formula & symmetry & system & functional & remark & result & lab value \\
\hline
β-Ti & - & - & DFT-PBE & - & density of states within about 0.2 eV of the Fermi energy 2.285 states/eV per atom; ⟨vF⟩ 2.993 10⁵ m/s; C11 96.18 GPa; C12 114.8 GPa; C44 39.44 GPa & - \\
AgTaO3 & R-3c, rhombohedral & - & DFT-PBEsol & - & average electron effective mass 0.46 m_0 & - \\
Ti2Rh3Co3 & P-4m2, tetragonal & - & CHGNet 0.3.0 (machine-learned potential) & - & average volume per atom 13 A^3/atom & - \\
Mg4CBr4 & I4/mmm & at 3 GPa & DFT-PBE & - & average electron effective mass 0.14 m_0 & - \\
GaBN2 & P-4m2 & - & r2SCAN+D4 & - & average electron effective mass 0.46 m_0 & - \\
NaBr & Pm-3m, cubic & same cell size and shape as NaCl & DFT-PBE & - & direction-averaged hole mass mh (harmonic mean) 0.819 m_0 & - \\
PbSnNCl & R3m, rhombohedral & - & PW91 & - & calculated E_gap 0.0 eV & - \\
In4GaAl3N8 & Cm, monoclinic & biaxial ε∥ = +1%, (001) plane & PET-OMat-S (machine-learned potential) & - & average volume per atom 14 A^3/atom & - \\
SrPbZrSnO6 & I-4, tetragonal & - & vdW-DF-C09 & doubtful & direction-averaged hole mass mh (harmonic mean) 1.701 m_0 & - \\
Al6P5N & P31m, trigonal & biaxial ε∥ = +1.2%, (0001) plane & LAK & - & average volume per atom 19 A^3/atom & - \\
Mg3HgO4 & P2/m, monoclinic & - & DFT (LDA) & doubtful: it includes the strain energy of another functional's geometry & formation enthalpy -2.1 eV per atom & - \\
Sb2SeTe2 & - & free-standing 2D crystal & DFT (LDA) & - & direction-averaged hole mass mh (harmonic mean) 0.231 m_0 & - \\
In3AlP2Bi2 & R3m, rhombohedral & - & SevenNet-l3i5 (machine-learned potential) & - & Hill shear modulus 11.78 GPa; Young's modulus (Voigt–Reuss–Hill average) 32.22 GPa; C11 51.50 GPa; C12 31.09 GPa; C13 32.61 GPa; C33 73.78 GPa & - \\
PbZrO3 & Amm2, orthorhombic & - & HSE06@PBE & - & calculated E_gap 3.6 eV & - \\
Hf5NbN6 & C2/m, monoclinic & biaxial ε∥ = +1.5%, (001) plane & DFT-PBE & - & longest Nb bond length in the first coordination shell 2.347 angstrom; strain perpendicular to the (001) plane -1.140 % & - \\
monoclinic InSe & - & - & PBE+D3(BJ) & - & formation enthalpy -0.5 eV per atom & InSe (phase not stated): formation enthalpy -0.6115 eV/atom (298.15 K) \\
PtCu5 & P-3m1, trigonal & - & MACE-MPA-0 (machine-learned potential) & - & average volume per atom 13 A^3/atom & - \\
SnSi3 & P3m1 & -1.6% biaxial strain in the (0001) plane & PW91 & - & average volume per atom 24 A^3/atom & - \\
InAl3As4 & R3m, rhombohedral & biaxial ε∥ = -0.8%, (0001) plane & DFT-PBE & - & unit cell dimension a 4.097 angstrom; c 40.70 angstrom; ρ 4.170 g cm⁻³; nearest-neighbor distance averaged over all atoms 2.495 angstrom; distance from indium to the closest atom in its first coordination shell 2.590 angstrom; longest In bond length in the first coordination shell 2.666 angstrom & - \\
In3AlN4 & Cm, monoclinic & (001)-plane biaxial strain: +1.5%, cell clamped out of plane & GFN1-xTB (tight binding) & - & energy relative to the unstrained structure 4.093 meV per atom; average in-plane normal stress (+ tensile, − compressive) 2.599 GPa & - \\
A-type Nd2O3 & - & - & PET-OMat-S (machine-learned potential) & - & average volume per atom 16 A^3/atom & Nd2O3 (P321): volume 15.35 Å³/atom (diffraction) \\
Sr2MnVO6 & P4/mmm, tetragonal & - & DFT-PBEsol & - & total magnetic moment per atom 0.3 μB per atom & - \\
La2TiRuO6 & P4/mmm, tetragonal & - & DFT-PBEsol & - & average volume per atom 12 A^3/atom & - \\
Fe2CoNi & P-6m2, hexagonal & - & EAM (force field) & without LO-TO splitting & highest optical phonon frequency at Γ 292 1/cm & - \\
Ba2LaNbO6 & C2/m & - & HSE06@PBE & - & calculated direct band gap 5.186 eV & - \\
InGeSbTe4 & I-4m2, tetragonal & - & DFT (r2SCAN) & - & formation enthalpy -0.1 eV per atom & - \\
InAlPSb & Pmm2, orthorhombic & - & PBEsol+D3(BJ) & - & average volume per atom 26 A^3/atom & - \\
ScBP2 & P-3m1, trigonal & - & PBE+D3(BJ) & - & average volume per atom 14 A^3/atom & - \\
MgCdSSe & P3m1, trigonal & +2.4% uniaxial deformation along [11-20] & PBE0@PBE & - & calculated E_gap 3.3 eV & - \\
Zr3Mo3Si2 & R32, rhombohedral & - & PET-OMAD-S (machine-learned potential) & - & lowest q = 0 optical phonon frequency ν_opt (minus sign if imaginary) 110.8 1/cm & - \\
TiTaC2 & P4/mmm & +2% uniaxial strain along [100] & MACE-MPA-0 (machine-learned potential) & - & energy relative to the unstrained structure 6.611 meV per atom; uniaxial stress (+ tensile, − compressive) 9.834 GPa & - \\
Li3Cr2Zn3 & P4mm, tetragonal & biaxial ε∥ = +1.5%, (001) plane & DFT-PBE & - & unit cell dimension a 4.058 angstrom; c 7.733 angstrom; ρ 4.186 g cm⁻³; nearest-neighbor distance averaged over all atoms 2.725 angstrom; distance from zinc to the closest atom in its first coordination shell 2.684 angstrom; longest Zn bond length in the first coordination shell 2.870 angstrom & - \\